DFT results

According to HSEsol, WMoO6 [Cmmm] has a calculated E$_{g}$^dir of 1.163 eV. At the DFT (PBEsol) level, BiScO3 [R-3c] shows an average volume per atom of 13 Å³ per atom. Measurements on BiScO3 (C2) find a volume of 13.73 Å³/atom (diffraction). According to MACE-MPA-0 (machine-learned potential), monoclinic Nb1 O4 Ta1 [#14] (-1.5% (010) biaxial strain) has an average volume per atom of 12 Å³ per atom. According to DFT (PBEsol), In2GaAlO6 [P-6m2] (+2% biaxial strain in the (0001) plane) has an average volume per atom of 12 Å³ per atom. According to DFT (PBE), N1 Ti1 has a C$_{44}$ of 163.2 GPa, a VRH Poisson's ratio of 0.227, a polycrystalline longitudinal elastic wave velocity v$_{l}$ of 9.905 km s⁻¹, an isotropic aggregate V$_{S}$ of 5.883 km s⁻¹ and a Debye temperature Θ$_{D}$ from the average sound velocity of 913.4 K. Experimentally, N1 Ti1 (Fm-3m) has a C44 of 163 GPa (cubic), a Poisson's ratio of 0.23 (298 K), a longitudinal speed of sound of 9.4 km/s (Brillouin scattering), a transverse speed of sound of 5.72 km/s (Brillouin scattering) and a Debye temperature of 650 K. At the DFT (PBEsol) level, trigonal Ni1 O6 Zn5 [#156] (-2% (0001) biaxial strain) shows an average volume per atom of 12 Å³ per atom. According to DFT (PBEsol), cubic Cs2 F6 Ge1 [#225] has an average volume per atom of 20 Å³ per atom. Experiment gives Cs2 F6 Ge1 (Fm-3m) a volume of 20.18 Å³/atom (diffraction). According to DFT (PBE), monoclinic Ge3 Si13 [#6] (-1.5% (001) biaxial strain) has a lattice parameter a of 6.663 Å, a b lattice parameter of 3.850 Å, a unit-cell edge length c of 13.03 Å, a theoretical density of 2.940 g/cc, a mean nearest-neighbor separation of 2.361 Å and a shortest bond length from Ge to its first coordination sphere of 2.381 Å.